r²SCAN gives trigonal Sr3Nb6Si4O26 (space group #157) an atomic volume of 13.6 Å3/atom.
r²SCAN predicts that tetragonal Ca2Bi5Sb (space group #123) has an atomic volume of 30.3 Å3/atom.
r2SCAN+rVV10 predicts that Mg3Al6Pb2C5 (space group P-3m1) (no spin) has an atomic volume of 14.4 Å3/atom.
r2SCAN+rVV10 gives trigonal Ca3Mg2Au2P4 (space group #164) an atomic volume of 20.9 Å3/atom.
GGA-PBEsol predicts that cubic Mg2PdGa (space group #225) has an atomic volume of 16.7 Å3/atom.
r²SCAN predicts that orthorhombic Ga2O3 (gallium(III) oxide) (space group #60) has an atomic volume of 9.4 Å3/atom. Experimentally, Ga2O3 (C2/m) has a volume of 10.44 Å³/atom (273 K, diffraction).
r2SCAN+rVV10 predicts that La2Rh2I (space group P63/mmc) has an atomic volume of 28.1 Å3/atom.
r²SCAN predicts that hexagonal Na2HfH6 (space group #189) has an atomic volume of 12.7 Å3/atom.
r²SCAN predicts that tetragonal ThPt3B (space group #99) has an atomic volume of 16.7 Å3/atom.
r²SCAN gives Pd2HgPb (space group Fm-3m) an atomic volume of 18.8 Å3/atom.
r²SCAN gives tetragonal NbOCl3 (niobium oxytrichloride) (space group #113) an atomic volume of 24.7 Å3/atom. In the lab, it shows a volume of 23.43 Å³/atom (diffraction).
r2SCAN+D4 gives trigonal Ga3Si2HSe3 (space group #164) an atomic volume of 22.3 Å3/atom.
r²SCAN predicts that triclinic CsHS2O7 (space group #2) has an atomic volume of 16.1 Å3/atom.
r²SCAN predicts that hexagonal BeNiN (space group #187) has an atomic volume of 8.9 Å3/atom.
r²SCAN predicts that In3SiTe2 (space group P-3m1) has an atomic volume of 27.1 Å3/atom.
r2SCAN+rVV10 predicts that monoclinic KBr2 (space group #12) has an atomic volume of 36.0 Å3/atom.
r2SCAN+rVV10 predicts that scheelite-type CaZnF4 has an atomic volume of 12.4 Å3/atom. In experiments on CaZnF4 (I41/a), the volume is 13.00 Å³/atom (diffraction).
r2SCAN+rVV10 gives RbCaICl2 (space group Cmcm) an atomic volume of 32.7 Å3/atom.
r²SCAN gives half-Heusler MgPdSb an atomic volume of 20.8 Å3/atom.
r²SCAN predicts that tetragonal Li2CuAlP2 (space group #122) has an atomic volume of 14.9 Å3/atom.
r²SCAN gives tetragonal MoReO6 (space group #123) an atomic volume of 13.4 Å3/atom.
r²SCAN predicts that orthorhombic ordered Ge0.5Si2.5P2 (space group #44) has an atomic volume of 22.9 Å3/atom.
GGA-PBEsol gives tetragonal Y5Se4 (space group #87) an atomic volume of 24.7 Å3/atom.
r2SCAN+rVV10 predicts that Zn3PoBr4 (space group P1) has an atomic volume of 29.7 Å3/atom.
r2SCAN+rVV10 gives monoclinic MgTaO2N (space group #9) an atomic volume of 11.1 Å3/atom.
r²SCAN predicts that orthorhombic Cu2ZnGa (space group #59) has an atomic volume of 12.8 Å3/atom.
r²SCAN predicts that monoclinic Cd(IO3)2 (cadmium iodate) (space group #4) has an atomic volume of 16.2 Å3/atom. Experimentally, Cd(IO3)2 (P212121) has a volume of 15.86 Å³/atom (diffraction).
r²SCAN predicts that orthorhombic LiScMg2Sn2 (space group #43) has an atomic volume of 25.6 Å3/atom.
r²SCAN predicts that Li10Sc3TeI17 (space group I-4c2) has an atomic volume of 31.7 Å3/atom.
r2SCAN+rVV10 predicts that Pb2OSe (space group P4/nmm) has an atomic volume of 25.4 Å3/atom.
HSE06 predicts that NiAs-type manganese selenide has an atomic volume of 20.2 Å3/atom. Experiment gives MnSe (P63mc) a volume of 24.70 Å³/atom (diffraction).
r²SCAN gives monoclinic Nb2MoSi2 (space group #12) an atomic volume of 15.8 Å3/atom.